Computed values

BaLaPd2P2 (P-3m1), under 1.5 GPa pressure | r2SCAN | volume: 22.4 Å³/atom
BaCd2N2 (P-3m1) | PBEsol | volume: 17.4 Å³/atom
Mg3ZnSi4O12 (C2) | SevenNet-0 (machine-learned potential) | shear modulus (Hill average): 31.85 GPa | Young's modulus (Hill average): 86.46 GPa | highest zone-centre vibration of the computed cell: 1072 cm⁻¹ | energy of mixing from ZnSiO3 and MgSiO3 in the Ibam structure: -1.209 meV/atom | Poisson's ratio (Hill average): 0.357 | longitudinal speed of sound in a polycrystal: 7.493 km/s
GaAlB2As4 (Cm) | PET-MAD-S 1.6 (machine-learned potential) | bulk modulus: 93 GPa
Cd4Hg2STe5 (P3m1) | PET-OMat-S+D3(BJ) (machine-learned potential) | lowest optical phonon at the zone centre (negative if imaginary): 11.63 cm⁻¹
K2MgZn2Se4 (C2/m) | PBEsol | elastic Debye temperature: 232.9 K
wolframite-type MgMoO4 (P2/c), at 2 GPa | PBEsol | static dielectric constant: 14.8; vs expt.: MgMoO4 (C2/m) at ambient pressure: static permittivity = 7 (polycrystal, microwave measurement)
RbLiSnCl6 (P312), ε_biax = +1.6% in the (0001) plane | PET-OMat-S+D3(BJ) (machine-learned potential) | lowest optical phonon at the zone centre (negative if imaginary): 42.06 cm⁻¹